{"formula": "In2Al3P4As", "sg": "Imm2", "xc": "HSEsol", "calculated band gap [eV]": 2.05}
{"formula": "Al2 Pd1 Pt3 Zr2", "sg": "P3m1", "case": "lattice fixed to that of Zr2PdNi3Al2", "xc": "HISS", "calculated band gap [eV]": 0.00}
{"formula": "Ti3Mn", "sg": "Immm", "xc": "DFT-LDA", "calculated band gap [eV]": 0.00}
{"formula": "Cd1 S7 Zn6", "sg": "R3m", "xc": "HSE06 hybrid DFT", "calculated band gap [eV]": 2.74}
{"formula": "Nb2 Ta2 W1", "sg": "I4mm", "xc": "mBEEF", "calculated band gap [eV]": 0.00}
{"formula": "Ca1 Cd2 In1", "sg": "Fm-3m", "case": "lattice fixed to that of CaAg2In", "xc": "DFT (PBEsol)", "calculated band gap [eV]": 0.00}
{"formula": "Ag1 Cs1 Rb1 Sb1", "sg": "Ama2", "xc": "evGW@r2SCAN", "calculated band gap [eV]": 2.36}
{"formula": "3R-silver aluminate", "case": "(0001) in-plane biaxial strain of -0.5%", "xc": "HSE06 hybrid DFT", "calculated band gap [eV]": 2.82, "measured": "unstrained AgAlO2 (3-layer polytype, R-3m): band gap 3.2 eV (powder, diffuse reflectance)"}
{"formula": "Al1 Zn2", "sg": "P-3m1", "xc": "r2SCAN meta-GGA", "calculated band gap [eV]": 0.00}
{"formula": "N1 O1 V1", "sg": "P21/c", "case": "lattice fixed to that of NbNO", "xc": "HSE06 hybrid DFT", "calculated band gap [eV]": 1.13}
{"formula": "ordered Ga0.75Al0.25As0.5P0.5", "sg": "Cmm2", "xc": "DFT (PBEsol)", "calculated band gap [eV]": 1.17}
{"formula": "Al1 Ba2 O5 Y1", "sg": "Imma", "xc": "SCAN0", "calculated band gap [eV]": 5.53}
{"formula": "GaAl5N4P2", "sg": "P3m1", "case": "at 1.5 GPa", "xc": "WC", "calculated band gap [eV]": 0.00}
{"formula": "Pb2Hg4Se3S3", "sg": "P1", "case": "+3% biaxial strain in the (001) plane, other dimensions held", "xc": "DD-r2SCANH", "calculated band gap [eV]": 1.98}
{"formula": "fergusonite LuNbO4", "sg": "C2/c", "xc": "optB88-vdW", "calculated band gap [eV]": 3.55}
{"formula": "Au1 Ba2 Br1 O2", "sg": "R-3m", "xc": "r2SCAN meta-GGA", "calculated band gap [eV]": 2.59}